Computed values

[DFT (LDA)] HfGeO4 (#88): elastic constant C33 = 372 GPa, elastic constant C44 = 86.2 GPa, elastic constant C66 = 103 GPa
[BLYP] spinel FeCr2O4: elastic constant C33 = 241 GPa, elastic constant C44 = 87.3 GPa, elastic constant C66 = 87.3 GPa; vs expt.: C44 = 116.7 GPa (chromite, single crystal, 298 K)
[PBE+D3] cubic BaTiO3 (#221): elastic constant C33 = 302 GPa, elastic constant C44 = 124 GPa, elastic constant C66 = 124 GPa; vs expt.: C44 = 108 GPa (cubic, single crystal, paraelectric phase)
[DFT-r2SCAN] NdB6 (#221): elastic constant C33 = 486 GPa, elastic constant C44 = 72.7 GPa, elastic constant C66 = 72.7 GPa; vs expt.: C44 = 59 GPa (single crystal, 200 K, ultrasonic)
[r2SCANh] cubic perovskite KMgF3: elastic constant C33 = 152 GPa, elastic constant C44 = 51.2 GPa, elastic constant C66 = 51.2 GPa; vs expt.: C44 = 50 GPa (298 K, ultrasonic pulse superposition)
[r2SCAN+rVV10] AlB2-type MgB2 (#191): elastic constant C33 = 282 GPa, elastic constant C44 = 76.9 GPa, elastic constant C66 = 198 GPa
[DFT (LDA)] NaCl-type KI: elastic constant C33 = 40.4 GPa, elastic constant C44 = 3.6 GPa, elastic constant C66 = 3.6 GPa; vs expt.: C44 = 3.7 GPa (cubic, single crystal, 298 K)
[vdW-DF3-opt2] zinc-blende BP (#216): elastic constant C33 = 342 GPa, elastic constant C44 = 186 GPa, elastic constant C66 = 186 GPa; vs expt.: C44 = 160 GPa (293 K)
[rVV10] MgCu2-type CeAl2: elastic constant C33 = 144 GPa, elastic constant C44 = 45.2 GPa, elastic constant C66 = 45.2 GPa
[DFT-HSE06] Be4B (P4/nmm): elastic constant C33 = 325 GPa, elastic constant C44 = 181 GPa, elastic constant C66 = 121 GPa
[HSE06+D3] reedmergnerite (NaSi3BO8): elastic constant C33 = 124 GPa, elastic constant C44 = 60.8 GPa, elastic constant C66 = 40.6 GPa
[HSEsol] rock-salt NaBr (#225): elastic constant C33 = 46.4 GPa, elastic constant C44 = 10.1 GPa, elastic constant C66 = 10.1 GPa; vs expt.: C44 = 9.98 GPa (cubic, single crystal, 300 K)
[DFT-PBE] chalcopyrite AgGaS2 (#122): elastic constant C33 = 73.8 GPa, elastic constant C44 = 26.8 GPa, elastic constant C66 = 32.5 GPa; vs expt.: C33 = 75.8 GPa (chalcopyrite, Brillouin scattering), C44 = 24.1 GPa (chalcopyrite, Brillouin scattering), C66 = 30.8 GPa (chalcopyrite, Brillouin scattering)
[revPBE] O'3-NaNiO2 (#12): elastic constant C33 = 173 GPa, elastic constant C44 = 52.3 GPa, elastic constant C66 = 70.9 GPa
[HSEsol] 1T-TiSe2: elastic constant C33 = 28.2 GPa, elastic constant C44 = 10.9 GPa, elastic constant C66 = 46.9 GPa; vs expt.: C33 = 39 GPa, C44 = 14.3 GPa, C66 = 39 GPa (trigonal, single crystal, inelastic neutron scattering)
[MS2] chalcopyrite CuGaTe2: elastic constant C33 = 80.5 GPa, elastic constant C44 = 36.8 GPa, elastic constant C66 = 37.0 GPa
[HSE06+D3] wolframite-type MgWO4 (P2/c): elastic constant C33 = 312 GPa, elastic constant C44 = 83.6 GPa, elastic constant C66 = 50.5 GPa
[r2SCANh] β-LiGaO2: elastic constant C33 = 166 GPa, elastic constant C44 = 54.7 GPa, elastic constant C66 = 55.3 GPa
[RPBE] corundum-type Ti2O3 (#167): elastic constant C33 = 288 GPa, elastic constant C44 = 89.0 GPa, elastic constant C66 = 85.5 GPa
[vdW-DF3-opt2] Ti5Si3 (P63/mcm): elastic constant C33 = 275 GPa, elastic constant C44 = 93.6 GPa, elastic constant C66 = 85.5 GPa; vs expt.: C33 = 268 GPa (hexagonal Ti5Si3, 298 K), C44 = 93 GPa (hexagonal Ti5Si3, 298 K), C66 = 89.3 GPa (single crystal, rectangular parallelepiped resonance)
[revPBE+D3] chalcopyrite CuInTe2: elastic constant C33 = 65.9 GPa, elastic constant C44 = 27.0 GPa, elastic constant C66 = 27.6 GPa
[optB88-vdW] CeRhAs (Pnma): elastic constant C33 = 200 GPa, elastic constant C44 = 25.8 GPa, elastic constant C66 = 36.4 GPa
[optB88-vdW] Lu (#194): elastic constant C33 = 100 GPa, elastic constant C44 = 32.4 GPa, elastic constant C66 = 33.1 GPa; vs expt.: C33 = 80.86 GPa (hcp, single crystal, 300 K, adiabatic), C44 = 26.8 GPa (295 K, measured values compiled by Hearmon), C66 = 29.12 GPa (hcp, single crystal, 77.2 K)
[MS2] zircon ErVO4: elastic constant C33 = 323 GPa, elastic constant C44 = 47.7 GPa, elastic constant C66 = 20.9 GPa; vs expt.: C33 = 313 GPa (Brillouin scattering), C44 = 50.1 GPa (Brillouin scattering), C66 = 17.7 GPa (Brillouin scattering)